Calculations on TiAu₂ in I4/mmm with PBEsol yield a volume per atom of 16.4 A^3/atom. In experiments on TiAu2 (I4/mmm), the volume is 16.74 Å³/atom (diffraction).
With EAM (force field), we obtain for FeCo₃Pd₂ in P3m1 a volume per atom of 12.6 A^3/atom.
With SevenNet-l3i5 (machine-learned potential), we obtain for PZT 50/50 in Cm a volume per atom of 14.4 A^3/atom.
With GFN1-xTB (tight binding), we obtain for W₂SSe₃ in P3m1 (-3.6% biaxial strain in the (0001) plane) (remark: doubtful: it relaxed to a cell whose proportions differ from the given one's by over 8%) a volume per atom of 17.2 A^3/atom.
With r2SCAN, we obtain for Mo₂RuCuAl₈ in Pmm2 a volume per atom of 17.7 A^3/atom.
With PBEsol, we obtain for Sr₂TiSnO₆ in I4/m (+0.5% biaxial strain in the (001) plane) a volume per atom of 12.6 A^3/atom.
With PBE, we obtain for L12 PdCu₃ in Pm3̄m a volume per atom of 12.8 A^3/atom. Experiment gives PdCu3 (Pm-3m) a volume of 12.56 Å³/atom (diffraction).
With MACE-MPA-0 (machine-learned potential), we obtain for CdZn4Se5 in R3m (-1.5% biaxial strain in the (0001) plane) a volume per atom of 24.4 A^3/atom.
With PBEsol, we obtain for bismuth oxysulfide in I4/mmm a volume per atom of 17.4 A^3/atom.
Calculations on ScAlN₂ in R3̄m with PET-OMat-S+D3(BJ) (machine-learned potential) yield a volume per atom of 9.7 A^3/atom.
Calculations on TaTiSi₂ in Cmmm with r2SCAN yield a volume per atom of 15.1 A^3/atom.
With PBE+SOC, we obtain for NaCl-type rubidium bromide (at 2 GPa) a volume per atom of 38.1 A^3/atom. Experiment gives RbBr (Fm-3m) at ambient pressure a volume of 40.65 Å³/atom (diffraction).